DFT results

tetradymite-type Sb₂Te₂Se; HSE06; calculated band gap: 0.4 eV [expt.: band gap = 0.34 eV (296 K, optical transmission)]
tetragonal MgHg₂CdS₄ (I-42m); HSE06 with spin-orbit coupling; calculated band gap: 1.7 eV
tetragonal Bi₂NiO₆ (P4₂/mnm); HSE06; calculated band gap: 0.4 eV
tetragonal Ni₄Cu₃Si (I4/mmm); r²SCAN; calculated band gap: 0.0 eV
In5P3Te3 (P2221); HSE06; calculated band gap: 0.7 eV
orthorhombic perovskite GdGaO₃; PBE0; calculated band gap: 6.5 eV
monoclinic Ag₂HgSiTeS₃ (Cm); r2SCAN+rVV10; calculated band gap: 0.5 eV
Mg5Se4S (Immm); DD-RSH-CAM with spin-orbit coupling; calculated band gap: 3.1 eV
monoclinic In₂SbHSe₂ (P2₁/m), no spin; r2SCAN+rVV10; calculated band gap: 0.7 eV
K2(NO2)(NO3) (Ima2); HSE06; calculated band gap: 4.2 eV
cubic La₄IrAg (F-43m); r²SCAN; calculated band gap: 0.0 eV
tetragonal YCuOSe (P4/nmm); PBE0; calculated band gap: 3.1 eV [expt.: optical gap = 2.58 eV (tetragonal, powder, direct, diffuse reflection)]
cubic In₇Ga₂₄TiN₃₂ (P-43m); r2SCANh; calculated band gap: 0.0 eV
Be2Pb2AsP3 (C2); HSE06; calculated band gap: 0.6 eV
monoclinic Zn₅Al₂S₈ (C2); r²SCAN; calculated band gap: 3.0 eV
triclinic InTi₈Nb₈Sb₇O₄₈ (P1), start: r²SCAN; GW (G0W0 from r2SCAN); calculated band gap: 3.5 eV
Mg2Ge3O8 (R-3m); HSE06; calculated band gap: 4.2 eV
monoclinic Sc₂SnTe₄ (C2/m); HSE06; calculated band gap: 0.4 eV
orthorhombic Cs₂HfS₃ (Cmcm); HSE06; calculated band gap: 3.0 eV
rhombohedral TiAl₈C₇ (R-3m); HSE06; calculated band gap: 0.3 eV
cubic Pd₁₆C (Im-3m), no spin; r²SCAN; calculated band gap: 0.0 eV
monoclinic Y₈MnSc₁₈N₂₇ (C2/m); r2SCANh; calculated band gap: 1.0 eV
monoclinic SnSi₂₉N₄₀ (Pm); r²SCAN; calculated band gap: 4.5 eV
Ba2YFeO5 (P21/c); r2SCAN+U; calculated band gap: 3.3 eV